First-principles data

ordered Sn0.125Si0.875 (Amm2, #38) by r2SCAN → theoretical minimum direct band gap 0.495 eV
GeSi2O6 (C2), +2.4% uniaxial strain along [001] by PBE → theoretical minimum direct band gap 4.926 eV
ordered GeS0.5Te0.5 (R3m, #160), +0.5% (10-10) biaxial strain by HSE06@PBE → theoretical minimum direct band gap 0.531 eV
LiNbO2 (P63/mmc, #194), biaxially strained by +3% in the (0001) plane, cell otherwise fixed by GW (G0W0 from PBEsol) → theoretical minimum direct band gap 2.214 eV
H (Cmmm, #65), sheared by +2.25% between the [010] and [100] axes by GW (G0W0 from LDA) → theoretical minimum direct band gap 14.71 eV; vs measured: unstrained H2 (solid, P63/mmc): optical gap = 11.1 eV (solid hydrogen, absorption edge, approximate)
spinel N4Sn3 by HSE06@PBE → theoretical minimum direct band gap 1.561 eV; vs measured: band gap = 1.6 eV (γ, spinel, direct, approximate)
vacancy-ordered double perovskite Cl6Cs2Sn, +0.8% uniaxial deformation along [001] by HSE06@PBE → theoretical minimum direct band gap 3.973 eV; vs measured: unstrained Cl6Cs2Sn (vacancy-ordered double perovskite, Fm-3m): band gap = 3.9 eV
cubic perovskite O3PbSn (Pm-3m, #221), with the lattice vectors of CaSnO3 by GW (G0W0 from PBE) → theoretical minimum direct band gap 4.038 eV; vs measured: unstrained O3PbSn (Fd-3m): band gap = 2.8 eV (powder, UV-vis diffuse reflectance)
PbSeSnTe, ultrathin sheet by HSE06@PBE → theoretical minimum direct band gap 0.742 eV
Hf2O6SnSr (P4/mmm, #123) by r2SCAN → theoretical minimum direct band gap 3.475 eV
ordered Ga0.4Al0.6P0.6As0.4 (Cm, #8), -3% (100) biaxial strain by PBE0@PBE → theoretical minimum direct band gap 3.009 eV
S3W (P4/ncc, #130), at 1.5 GPa by HSE06 → theoretical minimum direct band gap 1.305 eV